Calculated properties

| Compound | Symmetry | Functional | Mean atomic volume [A^3/atom] | observed |
|---|---|---|---|---|
| monoclinic Ca2Sc3Se6 | C2/m | SG4 | 23 | - |
| Y3TaO7 | C2221 | MACE-MPA-0+D3(BJ) (machine-learned potential) | 13 | volume = 13.17 Å³/atom (diffraction) |
| KYSiS4 | P21 | DFT (PBEsol) | 24 | - |
| rock-salt LuS | Fm-3m | DFT (r2SCAN) | 19 | volume = 18.85 Å³/atom (diffraction) |
| monoclinic HfTiS3Se | Pm | rev-vdW-DF2 | 21 | - |
| triclinic MgLiCuSiSTe3 | P1 | DFT (PBEsol) | 26 | - |
| spinel ZnGa2O4 | Fd-3m | DFT (r2SCAN) | 10 | - |
| monoclinic Sn2CdHgS4 | P2/m | DFT (PBEsol) | 24 | - |